Simulation summary

compound; symmetry; case; theory; remark; result; experiment
cubic double perovskite TaScBa2O6; -; -; r²SCAN; -; "minimum optical phonon frequency ω_min at the Γ point (imaginary modes negative) 111.8 cm-1; lattice thermal conductivity at 300 K, averaged over x, y and z 7.426 W/m·K; lattice thermal conductivity κ_⊥ (normal to c) at 300 K 7.397 W/m·K; c-axis phonon thermal conductivity κ_ph at T = 300 K 7.485 W/m·K; lattice thermal conductivity (κ_xx + κ_yy + κ_zz)/3 at 300 K with one isotope per element 7.458 W/m·K"; -
Au2PdIn intermetallic; I-4m2, no. 119; -; r²SCAN; doubtful; mean Fermi velocity ⟨v_F⟩ 9.362 10⁵ m/s; -
sodium silver gold selenide (Na2AgAuSe2); P-6m2, no. 187; -; DFT-LDA; without LO-TO splitting; top zone-centre optical mode 200 cm-1; -
yttrium lutetium tungsten oxide (YLu5WO12); P1, no. 1; -; r²SCAN; -; mean nearest-neighbour (NN) distance of lutetium for a coordination number of 7 2.307 Å; -
WZ indium monophosphide; -; -0.8% [11-20] uniaxial strain; GFN1-xTB (tight binding); -; volume 26.6 Å³ per atom; unstrained InP (F-43m): volume = 25.41 Å³/atom (diffraction)
magnesium platinum palladium antimonide (MgPt4PdSb); P4/mmm, no. 123; -; r²SCAN; -; electronic DOS in a window of about ±0.2 eV centered on the Fermi energy 0.345 states/eV per atom; -
TaVC2; Pmmn; -; r²SCAN; -; "electronic DOS in a window of about ±0.2 eV centered on the Fermi energy 0.447 states/eV per atom; isotropic shear modulus μ (Hill approximation) 218.5 GPa; Hill-averaged Young's modulus 532.5 GPa; Hill-averaged Poisson ratio 0.218; longitudinal wave velocity of the polycrystalline aggregate 7.615 km/s; isotropic aggregate V_S 4.571 km/s"; -
HgAg2SiS4; I-42m, no. 121; -; r2SCAN+D4; doubtful: it includes the strain energy of another functional's geometry; ΔH_f -0.45 eV atom⁻¹; -
CoGeSi; F-43m; -; r2SCAN+rVV10; -; "electronic DOS in a window of about ±0.2 eV centered on the Fermi energy 0.367 states/eV per atom; mean Fermi velocity ⟨v_F⟩ 7.343 10⁵ m/s; Drude ħω_p (rms average over x, y and z) 6.326 eV; ⟨ρλ⟩ (orientational average) 9.430 10⁻¹⁶ Ω m²"; -
gallium aluminum arsenide (Ga2AlAs3); P3m1, no. 156; -; HSE; -; calculated minimum direct band gap 1.685 eV; -
BaMg2InGa intermetallic; I4mm, no. 107; -; GGA-PBEsol; without LO-TO splitting; top zone-centre optical mode 218 cm-1; -
Hg2Cd2SSe2Te; C2, no. 5; -; N12; -; "highest zone-center phonon frequency of the computed cell 255.8 cm-1; mixing energy relative to Cd4SSe2Te and Hg4SSe2Te in the I-42m structure 3.474 meV atom⁻¹"; -
magnesium mercury zinc sulfide (MgHg2Zn3S6); P3m1, no. 156; under 1.5 GPa; evGW0@r2SCAN; -; calculated bandgap 2.01 eV; -
YPdAl2 intermetallic; Cmcm, no. 63; -; GGA-PBEsol; -; resistivity ρ at 300 K 29.7 μΩ·cm; -
YHBrI; P6_3mc, no. 186; under 3 GPa; HSE06+D3; -; minimum optical phonon frequency ω_min at the Γ point (imaginary modes negative) 25.07 cm-1; -
mercury molybdenum fluoride (HgMoF6); R-3m, no. 166; -; r²SCAN; doubtful: two programs disagree under PBEsol; "volumetric mass density 4.498 g/cm3; average nearest-neighbour interatomic distance 2.020 Å; unit-cell edge length a 5.711 Å; length of lattice vector c 16.10 Å; average Hg-site bond length (6 nearest neighbors) 3.285 Å"; -
AlB3PNAs2; Cm; -; r²SCAN; -; "mean nearest-neighbour (NN) distance of phosphorus for a coordination number of 4 2.077 Å; mean nearest-neighbour (NN) distance of nitrogen for a coordination number of 4 1.799 Å"; -
K4SiGeSb4; I222, no. 23; -; SCAN+rVV10; -; volume 36.0 Å³ per atom; -
HfPdCuIn; F-43m; +4.5% biaxial strain in the (110) plane; GGA-PBEsol; -; "electronic DOS in a window of about ±0.2 eV centered on the Fermi energy 0.418 states/eV per atom; mean Fermi velocity ⟨v_F⟩ 4.869 10⁵ m/s; strain energy E_s 41.76 meV atom⁻¹; mean in-plane stress σ_∥ (positive = tensile) 8.211 GPa"; -
stannite copper cadmium tin sulphide; -; -; r²SCAN; -; highest zone-center phonon frequency of the computed cell 345.8 cm-1; -
silver aluminum gallium oxide (Ag3AlGa2O6); C2/m, no. 12; -; r2SCAN+D3(BJ); -; "average electronic part of the relative permittivity 5.486; isotropically averaged refractive index n(λ → ∞) 2.342"; -
Zn3Ag3Al2 intermetallic; P-62m, no. 189; -; LAK; -; electronic DOS in a window of about ±0.2 eV centered on the Fermi energy 0.310 states/eV per atom; -
yttrium scandium indium oxide (Y2ScInO); P4/mmm, no. 123; -; GGA-PBEsol; -; resistivity ρ at 300 K 37.6 μΩ·cm; -
CuPt4 intermetallic; I4/m, no. 87; biaxial ε_∥ = -0.8%, (001) plane; HSE; -; volume 14.5 Å³ per atom; -